Computed values

niobium(IV) carbide in P-6m2 by MACE-MPA-0 (machine-learned potential) => elastic constant C44 48.64 GPa, Poisson's ratio (Hill average) 0.389, longitudinal speed of sound in a polycrystal 7.771 km/s, transverse speed of sound in a polycrystal 3.318 km/s, elastic Debye temperature 491.1 K; vs experimental value: NbC (Fm-3m): Poisson's ratio = 0.22 (experiment of Brown et al. 1966), Debye temperature = 742 K (from elastic constants, per gram-atom of alloy)
magnesium zinc sulfide MgZn4S5 in R3m by SevenNet-0 (machine-learned potential) => shear modulus (Hill average) 28.24 GPa, Young's modulus (Hill average) 74.25 GPa, elastic constant C11 108.2 GPa, elastic constant C12 51.24 GPa, elastic constant C13 41.41 GPa, elastic constant C33 116.4 GPa